## K2CdSbH(100) surface (P2_1/m), 14.1 Å film
HSE06 results
calculated lowest direct bandgap: 1.276 eV

## platinum diselenide (R-3m)
rev-vdW-DF2 results
calculated lowest direct bandgap: 0.608 eV

## HgP2(001) surface (P4_32_12), 14.7 Å film
PBEsol results
calculated lowest direct bandgap: 1.393 eV

## barium zincate(010) surface (Pna2_1), 11.0 Å film
HSE12 results
calculated lowest direct bandgap: 3.892 eV

## sodium peroxide (Immm)
HSEsol results
calculated lowest direct bandgap: 4.125 eV

## double perovskite Ca2ScSbO6
r²SCAN+D3(BJ)-ATM results
calculated lowest direct bandgap: 4.857 eV

## GaAl4N2As3(11-20) surface (R3m), 3.7 Å film
PBEsol results
remark: doubtful: the cells may differ in a second way, such as a distortion that only some of them made, so their differences needn't come from the stated change
calculated lowest direct bandgap: 1.806 eV

## SnTeS4 (C2/m), 2D sheet, 2 layers
HSE12 results
calculated lowest direct bandgap: 1.769 eV

## KAuCl2(11-20) surface (P6_3/mmc), 7.4 Å film
WC results
calculated lowest direct bandgap: 3.714 eV

## CdZn3S3Se(010) surface (Cm), 9.8 Å film
HSE06 results
calculated lowest direct bandgap: 3.204 eV

## InBN2(110) surface (I-42d), 6.3 Å film
HSEsol results
calculated lowest direct bandgap: 2.142 eV

## KNaZnSe2, (001) thin film, about 8 Å thick (on the ordered crystal's own axes), with S for the outermost Se
HISS results
calculated lowest direct bandgap: 3.459 eV

## Li2TlCl3, (010) film, about 8 Å thick (on the ordered crystal's own axes), with Rb for the outermost Tl
HISS+SOC results
calculated lowest direct bandgap: 5.511 eV

## MgZn3O4(100) surface (I4/mmm), 10.6 Å film
HISS results
calculated lowest direct bandgap: 4.210 eV
experiment: MgZn3O4 (alloy, P63mc): band gap 3.83 eV (film, optical absorption)

## NaLi2AsO4 (Pmn2_1)
TM results
calculated lowest direct bandgap: 4.372 eV

## FrK2H3(11-20) surface (P-3m1), 4.1 Å film
r²SCAN results
calculated lowest direct bandgap: 3.005 eV